DFT results

YSc2In2N5 (R3m), neutral vacancy on the N sublattice (next to 3 In and 3 Sc), periodic cell with 30 atoms; vdW-DF-cx; theoretical widest band gap in the vicinity of the Fermi level: 0.304 eV; theoretical occupied-unoccupied gap: 0.000 eV
ordered Al0.25In0.75N (P-43m), substitutional Fe impurity at the Al site, 1 in every 4 substituted; HSE06; theoretical widest band gap in the vicinity of the Fermi level: 1.251 eV; theoretical occupied-unoccupied gap: 1.251 eV; total spin moment per cell: 5 μ_B; highest spin moment of any atom: 4.012 μ_B
ordered LiCd0.5Zn0.5F3 (R3), substitutional Na impurity at the Li site (3-fold site), 1 in every 8 substituted; HSE06@PBE; theoretical widest band gap in the vicinity of the Fermi level: 6.205 eV; theoretical occupied-unoccupied gap: 6.205 eV
MgGe2Br6 (P-3m1); rVV10; theoretical widest band gap in the vicinity of the Fermi level: 2.206 eV; theoretical occupied-unoccupied gap: 2.206 eV
SnSi5C6 (Cm), substitutional B impurity at the Si site (site 3 of 5), 1 in every 10 substituted; PBEsol; theoretical widest band gap in the vicinity of the Fermi level: 1.526 eV; theoretical occupied-unoccupied gap: 0.000 eV
MnS (R-3m), neutral O in an interstitial position, periodic cell with 28 atoms; PBEsol (remark: doubtful: the moment doesn't fit the electron count, so bands are partly filled on this k-mesh); theoretical widest band gap in the vicinity of the Fermi level: 0.282 eV; theoretical occupied-unoccupied gap: 0.000 eV
ordered Sc0.5Al0.5N (Cm); HSE06; theoretical widest band gap in the vicinity of the Fermi level: 4.556 eV; theoretical occupied-unoccupied gap: 4.556 eV
ZnAl6SiN8 (Pm); r2SCAN0; theoretical widest band gap in the vicinity of the Fermi level: 5.844 eV; theoretical occupied-unoccupied gap: 5.844 eV
WS2, neutral vacancy on the S sublattice in a sheet, periodic cell with 36 atoms; PBEsol; theoretical widest band gap in the vicinity of the Fermi level: 1.276 eV; theoretical occupied-unoccupied gap: 1.276 eV
ordered In0.25Ga0.75S (P3m1), neutral vacancy on the In sublattice, periodic cell with 32 atoms; HSE06 (remark: doubtful); theoretical widest band gap in the vicinity of the Fermi level: 0.341 eV; total spin moment per cell: 1 μ_B
SnPt3S4Se4 (P2/m); optB88-vdW; theoretical widest band gap in the vicinity of the Fermi level: 0.203 eV; theoretical occupied-unoccupied gap: 0.203 eV
AlBN2, Zn substituting for B in a sheet, 1 in 8; HSE06; theoretical widest band gap in the vicinity of the Fermi level: 3.680 eV; theoretical occupied-unoccupied gap: 0.767 eV; total spin moment per cell: 1 μ_B; highest spin moment of any atom: 0.269 μ_B
α-V2O5, neutral vacancy on the O sublattice (2-fold site), periodic cell with 28 atoms; PBEsol (remark: doubtful: the moment doesn't fit the electron count, so bands are partly filled on this k-mesh); theoretical widest band gap in the vicinity of the Fermi level: 1.157 eV; theoretical occupied-unoccupied gap: 0.000 eV; vs observed: undoped V2O5 (Pmmn): band gap 2.2 eV
MgZn4Se3Te2 (Cm), neutral Se vacancy (next to 2 Mg and 2 Zn), 30-atom cell; PBEsol; theoretical widest band gap in the vicinity of the Fermi level: 1.310 eV; theoretical occupied-unoccupied gap: 1.310 eV
ordered In0.25Ga0.25Al0.5Sb (I-42m); PBE0; theoretical widest band gap in the vicinity of the Fermi level: 2.050 eV; theoretical occupied-unoccupied gap: 2.050 eV
ordered W0.5Mo0.5Se2 (P-6m2), substitutional P impurity at the Se site (next to 3 W), 1 in every 16 substituted; r2SCAN+D3(BJ); theoretical widest band gap in the vicinity of the Fermi level: 0.581 eV; theoretical occupied-unoccupied gap: 0.000 eV; vs observed: W0.5Mo0.5Se2 (monolayer, P63/mmc): optical gap 1.65 eV (monolayer, 12 K, photoluminescence)
NaSb (P21/c); B3LYP+D3(BJ) (remark: doubtful: the k-points may have missed a band edge, or a crossing of bands); theoretical widest band gap in the vicinity of the Fermi level: 1.462 eV; theoretical occupied-unoccupied gap: 1.462 eV; vs observed: band gap 0.82 eV
AlSb, neutral Li in an interstitial position, periodic cell with 32 atoms; PBE; theoretical widest band gap in the vicinity of the Fermi level: 1.195 eV; theoretical occupied-unoccupied gap: 0.000 eV; vs observed: undoped AlSb (zincblende, F-43m): band gap 1.6 eV (0 K)
CuAu-ordered In0.5Ga0.5P (P-4m2), substitutional Sn impurity at the Ga site, 1 in every 8 substituted; PBE+D3(BJ); theoretical widest band gap in the vicinity of the Fermi level: 0.821 eV; theoretical occupied-unoccupied gap: 0.000 eV; vs observed: undoped In0.5Ga0.5P (alloy, F-43m): band gap 1.9 eV (295 K)
HfSnSe4 (P-3m1), neutral vacancy on the Hf sublattice, periodic cell with 24 atoms; HSE03 (remark: doubtful: the moment doesn't fit the electron count, so bands are partly filled on this k-mesh); theoretical widest band gap in the vicinity of the Fermi level: 0.360 eV; theoretical occupied-unoccupied gap: 0.000 eV; total spin moment per cell: 1 μ_B; highest spin moment of any atom: 0.112 μ_B
ordered Ga0.375Al0.625N (Cm), substitutional C impurity at the N site (site 4 of 8), 6.25% C substitution; r2SCAN; theoretical widest band gap in the vicinity of the Fermi level: 3.192 eV; theoretical occupied-unoccupied gap: 0.000 eV
LiAsSe2 (C2/m), neutral Li interstitial, 32-atom cell; r2SCAN+rVV10; theoretical widest band gap in the vicinity of the Fermi level: 0.218 eV; theoretical occupied-unoccupied gap: 0.000 eV; vs observed: undoped LiAsSe2 (Cc): band gap 1.06 eV (powder)
ordered Ga0.5Al0.5Sb (P-4m2); PW91; theoretical widest band gap in the vicinity of the Fermi level: 0.342 eV; theoretical occupied-unoccupied gap: 0.342 eV
vacancy-ordered double perovskite Cs2PtI6; HSE06; theoretical widest band gap in the vicinity of the Fermi level: 1.354 eV; theoretical occupied-unoccupied gap: 1.354 eV; vs observed: optical gap 1.3 eV (powder, UV-vis-NIR with integrating sphere)